{"compound": "clausthalite (PbSe)", "system": "[001] axis strained uniaxially by -1%", "method": "GFN1-xTB (tight binding)", "energy difference ΔE with respect to the unstrained lattice [meV/atom]": 2.381, "σ_uniaxial (tensile > 0) [GPa]": -2.977}
{"compound": "wurtzite BeSe", "space_group": "P63mc", "method": "PBE+D3(BJ)", "CBM effective mass [m0]": 0.39}
{"compound": "rock-salt KBr", "space_group": "Fm-3m", "experimental value": "bulk modulus 14.9 GPa (300 K)", "method": "DFT (PBEsol)", "compression modulus [GPa]": 16}
{"compound": "ordered Cd0.5Zn0.5S", "space_group": "P-4m2", "system": "biaxial ε∥ = -2.4%, (001) plane", "method": "DFT (PBEsol)", "modulus of rigidity (Hill average) [GPa]": 23.28, "Hill-averaged Young's modulus [GPa]": 63.27, "elastic stiffness c11 [GPa]": 112.6, "elastic stiffness c12 [GPa]": 41.03, "elastic stiffness c13 [GPa]": 65.22}
{"compound": "ZrTiN", "space_group": "P4/nmm", "method": "DFT (PBEsol)", "volume per atom [A^3/atom]": 14}
{"compound": "Cu", "space_group": "Fm-3m", "experimental value": "a = 3.614 Å, density 8960 kg/m³ (at STP)", "method": "DFT (PBEsol)", "a-axis length [Å]": 3.568, "D_calc [g/cm^3]": 9.291, "⟨dNN⟩ [Å]": 2.523, "mean interatomic distance between copper and its 12 nearest neighbouring atoms [Å]": 2.523}
{"compound": "Ir1 Ru1", "space_group": "P4/mmm", "method": "DFT (PBEsol)", "ρab (phonon-limited, 300 K) [micro-ohm cm]": 6.004, "c-axis resistivity due to electron-phonon scattering at room temperature [micro-ohm cm]": 5.977, "electron-phonon mass enhancement parameter λ": 0.496, "electron mean free path at room temperature [nm]": 7.168}
{"compound": "B1 CaO", "system": "P = 5 GPa", "experimental value": "CaO (rocksalt, Fm-3m) at ambient pressure: band gap 6.9 eV", "method": "GW (G0W0@PBE)", "theoretical energy band gap [eV]": 5.9}
{"compound": "Rb1 S2 Y1", "space_group": "R-3m", "experimental value": "Rb1 S2 Y1 (R-3m): optical gap 4.04 eV (at room temperature, from photoluminescence excitation spectra, on an Eu-doped single crystal)", "method": "DFT (PBE)", "theoretical energy band gap [eV]": 2.3}
{"compound": "CsCl-type ScAg", "system": "P = 2.5 GPa", "method": "DFT (r2SCAN)", "electronic DOS in a window of about ±0.2 eV centered on the Fermi energy [states/eV per atom]": 0.695, "average band velocity magnitude at EF [10⁵ m/s]": 5.321, "direction-averaged Drude plasma frequency [eV]": 5.456, "product of resistivity and electron mean free path, averaged over directions [10⁻¹⁶ Ω m²]": 9.729}
{"compound": "Li2 N2 Zr1", "space_group": "P-3m1", "system": "[11-20] axis strained uniaxially by +2%", "method": "DFT (PBEsol)", "avg. transverse strain εT [%]": -0.388}
{"compound": "B2 MgAg", "space_group": "Pm-3m", "system": "+3% biaxial strain in the (001) plane", "method": "DFT (PBEsol)", "remark": "doubtful: the k-mesh, or the interpolation on it, may be too coarse", "avg. in-plane stress (+ = tension) [GPa]": 2.690}